| compound | symmetry | case | method | remark | result | measured |
|---|---|---|---|---|---|---|
| Zn2Cd5S4Se3 | R3m, No. 160 | neutral missing Se atom (site 1 of 3), 42-atom cell, μi = μi(pure element) | r2SCAN | - | formation energy 2.6 eV | - |
| In6Pt4Ba | I-42m, No. 121 | - | PBEsol | - | bulk modulus B0 102 GPa | - |
| SnTiZr | P-62m, No. 189 | - | r2SCAN+SOC | - | formation enthalpy -0.5 eV/atom | - |
| TiMnSc2O6 | R3, No. 146 | substitutional Bi impurity at the Ti site, substitution level 1/4 | r2SCAN | - | total spin moment ms of the cell 19 Bohr magnetons; maximum local spin moment 4.206 Bohr magnetons | - |
| WMo2Cr | F-43m | (110) surface, 6.5 Å film | PBEsol | doubtful | surface energy 3.4 J/m^2 | - |
| In4Ti5 | - | slab model of the (110) surface, t ≈ 7 Å, outermost In atoms replaced with Pb | rev-vdW-DF2 | - | work function 4.4 eV | - |
| TaRb2F2Br4 | C2/m, No. 12 | (110) face, 11.9 Å thin film | HSE06 | - | density of states within about 0.2 eV of the Fermi energy 0.497 states/eV per atom | - |
| Rb2AsOF5 | I4mm, No. 107 | - | SevenNet-l3i5 (machine-learned potential) | - | formation enthalpy -2.4 eV/atom | - |
| LaIr2GaGe | P4/nmm | (100) surface, 8.4 Å film | HISS | - | calculated bandgap 0.0 eV | - |
| Ti3NbHfC5 | I4mm, No. 107 | (110) face, 8.8 Å thin film | r2SCAN+D3(BJ)-ATM+SOC | - | work function 4.0 eV | - |
| HfNb11Mn8Ru4 | I4/mmm | - | r2SCAN | - | length of lattice vector a 6.181 Å; lattice parameter c 18.63 Å | - |
| CoZrSi | Pnma, No. 62 | (010) face, 7.6 Å thin film | SG4 | - | work function 4.1 eV | - |
| Al2In3Sb5 | I-4m2, No. 119 | (100) face, 9.0 Å thin film | PBEsol | - | calculated minimum direct energy gap 0.775 eV | - |
| Li3TaO4 | C2/m | (010) surface, 6.1 Å film | HISS+SOC | - | calculated bandgap 6.9 eV | bulk Li3TaO4 (alloy, Fm-3m): band gap = 4.65 eV |
| Hg5MgSeTe5 | P1, No. 1 | neutral missing Hg atom (site 3 of 5), 36-atom cell, μi = μi(pure element) | LDA | doubtful: it includes the strain energy of another functional's geometry | formation energy 1.9 eV | - |
| MgCd4S3Se2 | Cm | Bi substituting for Cd (next to 4 Se), 1 in 12 | HSE06 | - | calculated largest eigenvalue gap in the neighborhood of the Fermi level 1.001 eV; calculated energy gap between occupied and unoccupied states 0.546 eV; total spin moment ms of the cell 1 Bohr magnetons; maximum local spin moment 0.329 Bohr magnetons | - |